Simulation summary

We ran DFT-PBEsol on Al₁₆Fe₄Nb₃Ti (space group P4/mmm) and found that its theoretical density is 4.73 g cm⁻³, its decomposition energy (negative if stable) is 39 meV/atom and its N(E_F) is 0.67 per eV per atom. When ruthenium dinitride (space group Pnnm) is calculated with DFT-r2SCAN, the rigidity modulus is 181 GPa and the elastic modulus is 454 GPa. We ran r²SCAN+U on CuGaO₅V (space group Pnma) and found that its formation energy from the elements is -1.88 eV per atom. We ran DFT-r2SCAN on GeN (space group P2₁/m) and found that its formation energy from the elements is -0.08 eV per atom. We ran r²SCAN+rVV10 on Cd₂Hg₃Te₅ (space group I4̄m2) and found that its theoretical density is 7.01 g cm⁻³, its decomposition energy (negative if stable) is 3 meV/atom and its cohesive energy per atom is 2.04 eV per atom. We ran r²SCAN+rVV10 on Y2PtGeRu2O12 (space group P312) and found that its theoretical density is 6.43 g cm⁻³, its decomposition energy (negative if stable) is 34 meV/atom and its cohesive energy per atom is 5.67 eV per atom. When AlB2-type titanium diboride (space group P6/mmm) is calculated with DFT-r2SCAN, the cell volume per atom is 8.5 A^3/atom. Experiment gives it a volume of 8.55 Å³/atom (diffraction). When FeO₂Tl (space group P2₁) is calculated with DFT-HSE06, the calculated bandgap energy is 3.44 eV. We ran DFT-r2SCAN on LuOsPd (space group P1) and found that its theoretical density is 14.64 g cm⁻³, its decomposition energy (negative if stable) is 145 meV/atom, its cohesive energy per atom is 6.05 eV per atom and its N(E_F) is 0.60 per eV per atom. We ran DFT-HSE06 on β-tin selenide and found that its calculated bandgap energy is 0.48 eV. When SnSe (Pnma) is measured, the band gap is 0.9 eV (indirect). We ran DFT-r2SCAN on Zn2Au2O3 (space group C2/c) and found that its cell volume per atom is 14.0 A^3/atom. When the GaPo₂Sb(112̄6) surface (space group R3̄m) is calculated with r²SCAN+D4, the WF is 4.05 eV. We ran r²SCAN+U on Ni3Fe2TiO8 (space group P2) and found that its formation energy from the elements is -1.78 eV per atom. We ran DFT-r2SCAN on wurtzite copper hydride and found that its formation energy from the elements is 0.12 eV per atom. When it is measured, the formation enthalpy is 5.1 kcal/mol, or 0.111 eV/atom (298 K). We ran AFQMC on the volume (with the RPA's size correction) on CuZr2N3 (space group R-3m) and found that its AFQMC equilibrium volume is 13.17 A^3/atom, its AFQMC volume correction is -0.4 % and its AFQMC bulk modulus is 198 GPa. We ran r²SCAN+rVV10 on Ca₆Mg₃N₂Sb₂Si (space group P3̄m1) and found that its rigidity modulus is 47 GPa and its elastic modulus is 109 GPa. When GeLi₃S₂ (space group R3̄m) is calculated with DFT-r2SCAN, the cell volume per atom is 17.7 A^3/atom. When CdHgSeTe (space group R3m) is calculated with DFT-HSE06, the calculated min. direct gap is 0.40 eV. We ran DFT-r2SCAN on the Cu₃Li₇Na₄SiTe₉(710) surface (space group C222₁) and found that its surface formation energy is 0.28 J/m^2. We ran DFT-HSE06 on BiCsSe₂ (space group C2/c) and found that its calculated min. direct gap is 2.37 eV. When the (112) surface of V5Rh3 (space group P-4m2) is calculated with DFT-r2SCAN, the surface formation energy is 2.78 J/m^2. We ran diffusion Monte Carlo on cohesion (with LDA's fixed nodes) on zinc-blende boron phosphide and found that its cohesive energy E_coh from diffusion quantum Monte Carlo is 5.21 eV per atom. Experimentally, it has a cohesive energy of 5.2 eV per atom (zincblende). When Ag₃Sb₃Sc₂ (space group Im3̄m) is calculated with r²SCAN+rVV10, the formation energy from the elements is -0.39 eV per atom. We ran DFT-r2SCAN on FeCo5In2N2 (space group I4/mmm) and found that its theoretical density is 8.92 g cm⁻³, its decomposition energy (negative if stable) is 75 meV/atom, its cohesive energy per atom is 4.28 eV per atom and its N(E_F) is 0.21 per eV per atom. When Al₄FePd₂Ru (space group P4/mmm) is calculated with DFT-r2SCAN, the magnetic moment is 0.00 Bohr magnetons per atom. When Ni₄Si₃ (space group Pnma) is calculated with DFT-r2SCAN, the theoretical density is 6.45 g cm⁻³, the decomposition energy (negative if stable) is 118 meV/atom, the cohesive energy per atom is 5.04 eV per atom and the N(E_F) is 0.34 per eV per atom. When GeSiSe4 (space group I-4c2) is calculated with r²SCAN+rVV10, the magnetic moment is 0.00 Bohr magnetons per atom. When Ba₄Fe₂O₁₆Si₃Zn₃ (space group P1) is calculated with DFT-HSE06, the calculated min. direct gap is 4.27 eV. We ran DFT-r2SCAN on Co₁₆Si₇Ti₆ (space group Fm3̄m) and found that its magnetic moment is 0.00 Bohr magnetons per atom. When CCrTi₃ (space group P4/nmm) is calculated with DFT-r2SCAN, the cell volume per atom is 13.6 A^3/atom. When Cr₂Mo₂N₃ (space group P6₃/mmc) is calculated with DFT-r2SCAN, the formation energy from the elements is -0.60 eV per atom. We ran DFT-HSE06 on AlLiN₄W₂ (space group P3̄m1) and found that its calculated bandgap energy is 0.91 eV.